Task: estimate the DFT-r2SCAN result for sodium cerate (space group Cmmm, #65) (no spin).
Answer: volume 15 A^3/atom

In experiments on K0.75Rb0.25Cl (alloy, rock salt, Fm-3m), the density is 2.218 g/cm³ (300 K, X-ray density).
Task: estimate the r2SCAN+rVV10 result for RbK3Cl4 (space group I4/m).
Answer: ρ 2.14 g/cm³, formation energy with respect to competing phases 37 meV/atom and cohesive energy 3.36 eV per atom

Q: What does DFT-HSE06 give for CdIBr (space group R3m)?
A: The theoretical energy band gap is 3.2 eV.

Task: estimate the DFT-r2SCAN result for CsKNi2F6 (space group P4/mmm, #123).
Answer: volume 14 A^3/atom

Q: What does DFT-r2SCAN give for SrTi2Ge2 (space group I4/mmm, #139)?
A: The E_f is -0.6 eV per atom.

Q: What does DFT-r2SCAN give for Ti3V3Sn2 (space group R32)?
A: The volume is 17 A^3/atom.

Q: What does DFT-HSE06 give for BaAg2TiSe4 (space group Pma2)?
A: The theoretical energy band gap is 1.6 eV.

Task: estimate the DFT-r2SCAN result for AgPbVO4 (space group P-1).
Answer: theoretical energy band gap 2.8 eV

Q: What does r2SCAN+U give for CuFeCl4 (space group C2/c)?
A: The site magnetic moment (max.) is 3.63 μB, the volume magnetization μ0M is 0.45 T and the energetic preference for ferromagnetism over the lowest-lying alternative ordering is 4 meV per magnetic atom.

Q: What does DFT-r2SCAN give for Er3Rh5Zn2 (space group R-3m, #166)?
A: The E_f is -0.8 eV per atom.

Task: estimate the DFT-r2SCAN result for MoCo2Be20 (space group Fd-3m, #227).
Answer: ρ 3.26 g/cm³, formation energy with respect to competing phases 27 meV/atom, cohesive energy 4.08 eV per atom and D(EF) 0.22 per eV per atom

Task: estimate the r2SCAN+U result for caesium hexafluorocobaltate(IV) (space group Fm-3m, #225) (remark: the magnetic order is undecided).
Answer: net magnetization 0.1 μB per atom

Task: estimate the r2SCAN+rVV10 result for (H3O)KBeF4 (space group P3, #143).
Answer: E_f -2.4 eV per atom

Task: estimate the r2SCAN+U result for Ni7O8 (space group C2/m, #12).
Answer: net magnetization 0.3 μB per atom

Q: What does PBE+U give for Be4CrO5 (space group P42/mmc, #131)?
A: The volume is 8 A^3/atom.

Task: estimate the DFT-r2SCAN result for K2NaFeF6 (space group Fm-3m).
Answer: net magnetization 0.0 μB per atom

As measured, FeWO4 (P2/c) has a density of 7.51 g/cm³ (ferberite).
Task: estimate the r2SCAN+U result for ferberite (FeWO4) (space group P2/c).
Answer: ρ 7.46 g/cm³ and formation energy with respect to competing phases -83 meV/atom

Q: What does DFT-r2SCAN give for CsMnVF6 (space group Imma, #74)?
A: The theoretical energy band gap is 1.1 eV.

Task: estimate the an independent-particle absorption spectrum with spin-orbit coupling (PBE, with HSE06's shift) result for LaLuS3 (space group Cmcm, #63) (gap: HSE06, wavelength: 589, thickness: 500).
Answer: theoretical absorption onset offset E_onset − Eg including SOC 1.08 eV, spread in the absorption edge across light polarizations with SOC 0.06 eV, optical absorption coefficient at 589 nm including spin-orbit coupling 0.05 per μm, upper limit of solar power conversion efficiency (PCE) for a 500 nm film with SOC included 6.8 %, refractive index n at 589 nm (with SOC) 2.84 and birefringence at 589 nm with SOC 0.096

Q: What does r2SCAN+U give for Pb2MnF6 (space group Fmm2)?
A: The E_f is -2.7 eV per atom.

Q: What does r2SCAN+rVV10 give for TlAuS2 (space group P21/c)?
A: The ρ is 7.92 g/cm³ and the formation energy with respect to competing phases is 20 meV/atom.

Q: What does DFT-r2SCAN give for MgIr3B (space group Pm-3m, #221)?
A: The ρ is 14.88 g/cm³, the cohesive energy is 6.13 eV per atom and the D(EF) is 0.354 per eV per atom.

Experiment gives LuAuGe (P63mc) a volume of 19.68 Å³/atom (diffraction).
Q: What does DFT-PBE give for LuAuGe (space group P63mc)?
A: The volume is 20 A^3/atom.

Q: What does DFT-r2SCAN give for SrCaCl3 (space group Cmmm, #65)?
A: The E_f is -2.4 eV per atom.

Task: estimate the r2SCAN+rVV10 result for copper(I) tetrathiophosphate (space group I-42m, #121).
Answer: ρ 4.28 g/cm³, formation energy with respect to competing phases 7 meV/atom and cohesive energy 3.90 eV per atom

Task: estimate the PBEsol+U+V result for NaZr2VF11 (space group C2/m, #12) (element: V).
Answer: average linear-response Hubbard U 6.72 eV, average intersite interaction V with the ligands from linear-response theory 1.57 eV and d-projected weight at the valence-band maximum (VBM) within PBEsol+U+V 84 %

Q: What does DFT-PBEsol give for Nd(OH)3·H2O (space group Pnma, #62) (remark: 4f levels left out)?
A: The theoretical Eg^dir is 4.08 eV.

Q: What does DFT-r2SCAN give for NaW2O6 (space group P4/mmm, #123)?
A: The volume is 13 A^3/atom.

Task: estimate the r2SCAN+rVV10 result for MgZrNiCd (space group F-43m, #216).
Answer: E_f -0.1 eV per atom

Task: estimate the DFT-r2SCAN result for RbLi2YF6 (space group Pmma, #51).
Answer: ρ 3.73 g/cm³, formation energy with respect to competing phases 98 meV/atom and cohesive energy 4.90 eV per atom

Task: estimate the r2SCAN+rVV10 result for ScZr2Cl7 (space group P312, #149).
Answer: ρ 3.22 g/cm³, formation energy with respect to competing phases 22 meV/atom and cohesive energy 4.74 eV per atom

Task: estimate the PBEsol+DMFT at 600 K, paramagnetic result for KFeMo2O8 (space group P-3m1).
Answer: largest DMFT instantaneous on-site magnetic moment (z component) 4.69 μB, largest persistent on-site moment along one axis in the paramagnetic DMFT solution 4.7 μB and DMFT band gap in the paramagnetic phase 3.2 eV